Compound & Space group & System & experiment & Functional & Remark & Result \\
\hline
ordered MgBr$_{1.5}$Cl$_{0.5}$ & - & 2D slab & - & r2SCAN & - & calculated energy gap 4.29 eV \\
K2AgFeF6 & Fm-3m & -2% uniaxial strain along [111] & - & PBE & not the ground state & lattice constant a 8.725 Å; density ρ 3.561 g/cm3; average nearest-neighbor distance 2.221 Å; shortest Ag nearest-neighbour distance 2.394 Å; maximum first-shell bond length around silver 2.394 Å; average lateral strain 0.784 % \\
rhombohedral ordered Mg$_{0.2}$Zn$_{0.8}$S & R3m, #160 & - & - & MACE-MPA-0+D3(BJ) (machine-learned potential) & - & arithmetic mean of the Voigt and Reuss shear moduli 25.69 GPa; Young's modulus E in the Hill approximation 68.96 GPa; C$_{11}$ 117.8 GPa; C$_{12}$ 53.97 GPa; C$_{13}$ 45.10 GPa; C$_{33}$ 132.8 GPa \\
trigonal Al$_2$B$_2$N$_3$As & P3m1, #156 & - & - & PBE+D3(BJ) & - & N(E) within ~0.4 eV of E$_F$ 0.098 states/eV per atom \\
monoclinic CaZrCd$_4$Sb$_4$ & P2/m, #10 & (001) biaxial strain, ε = -1.5% & - & PBEsol & - & maximum first-shell bond length around cadmium 3.183 Å; out-of-plane strain normal to (001) 1.923 % \\
monoclinic YScTi$_2$O$_7$ & C2, #5 & uniaxial strain ∥ [100]: +2%, transverse dimensions constant & - & PBEsol & doubtful & conduction-band effective mass 3.21 m_e \\
CoAuC2Se2 & Pc & -1% biaxial strain in the (001) plane & - & PET-OMat-S (machine-learned potential) & - & average volume per atom 13.4 Å^3/atom \\
MgCrFeO4 & C2/c & - & - & r2SCAN & - & net magnetization 0.00 μ_B/atom \\
tetragonal CrN (chromium(III) nitride) & I4/mmm, #139 & - & CrN (orthorhombic antiferromagnetic, Pnma): ordered moment = 2.36 μB (for Cr, neutron diffraction) & HSEsol & - & max. atomic spin moment m$_s$ 2.385 μB \\
cubic Mn$_3$Si (trimanganese silicide) & Pm$\bar{3}$m, #221 & in the Ni$_3$Si lattice & - & PBEsol & - & average nearest-neighbor distance 2.448 Å; avg. NN distance at the Mn site (12 neighbors) 2.448 Å \\
rhombohedral ScInO$_3$ & R32, #155 & - & - & LDA & doubtful: it includes the strain energy of another functional's geometry & formation enthalpy -2.90 eV atom⁻¹ \\
1T-HfSe2 & P-3m1 & - & - & r2SCAN+rVV10 & - & average volume per atom 25.2 Å^3/atom \\
cubic indium mononitride & - & -2% strain applied along the [111] axis & InN (F-43m): highest zone-centre phonon = 457 cm⁻¹ (film, Raman scattering) & PBE & without LO-TO splitting & highest phonon wavenumber at q = 0 (without LO–TO splitting) 447 cm-1 \\
trigonal ordered Al$_{0.5}$Ga$_{0.5}$N & P3m1, #156 & - & - & HSEsol & - & calculated E$_g$^dir 3.988 eV \\
InGa7Se7S & P3m1 & +1% uniaxial strain along [11-20] & - & SevenNet-0+D3(BJ) (machine-learned potential) & - & ΔE vs. the undeformed cell 0.541 meV per atom; σ (uniaxial, tension positive) 0.686 GPa \\
tetragonal ordered PbS$_{0.5}$Se$_{0.5}$ & P4/mmm, #123 & P = 3 GPa & - & PBE & - & average volume per atom 27.1 Å^3/atom \\
orthorhombic ordered Mg$_{0.25}$Zn$_{0.75}$O & Amm2, #38 & -3.6% strain applied along the [010] axis & - & PBEsol & without LO-TO splitting & highest phonon wavenumber at q = 0 (without LO–TO splitting) 553 cm-1 \\
tetragonal NbNiAl$_2$ & I$\bar{4}$m2, #119 & uniaxial strain ∥ [100]: +2%, transverse dimensions constant & - & revTPSS & - & N(E) within ~0.2 eV of E$_F$ 0.857 states/eV per atom; Fermi-surface average of v$_F$ 2.886 10⁵ m/s; ΔE vs. the undeformed cell 3.289 meV per atom; σ (uniaxial, tension positive) 3.731 GPa \\
hexagonal KSr$_2$AsI$_2$ & P$\bar{6}$m2, #187 & - & - & PBEsol & - & minimum optical phonon frequency ω$_{min}$ at the Γ point (imaginary modes negative) 44.40 cm-1 \\
InAl4As3Sb2 & R3m & on the lattice of GaAl4As3Sb2 & - & PBEsol & - & conduction-band effective mass 0.10 m_e \\
trigonal Li$_2$SrMgP$_2$O$_8$ & P$\bar{3}$, #147 & - & - & PBE & - & calculated E$_g$^dir 5.739 eV \\
FeB-type titanium monosilicide & Pnma, #62 & +1% strain applied along the [010] axis & TiSi (Pnma): a = 6.55, b = 3.64, c = 4.99 Å (published cell of synthetic TiSi, on the paper's own axes); unstrained TiSi (FeB type, Pnma): density = 4.34 g/cm³ & PBEsol & - & lattice constant a 6.423 Å; cell parameter along the b axis 3.659 Å; c-axis lattice parameter 4.958 Å; density ρ 4.330 g/cm3; average nearest-neighbor distance 2.473 Å; shortest Si nearest-neighbour distance 2.401 Å \\
In2GaSe2S & Cm & - & - & PBE+D4 & - & calculated E$_g$^dir 0.621 eV \\
trigonal InB$_5$N$_5$Sb & P3m1, #156 & - & - & r2SCAN+rVV10 & doubtful: it includes the strain energy of another functional's geometry & formation enthalpy -0.25 eV atom⁻¹ \\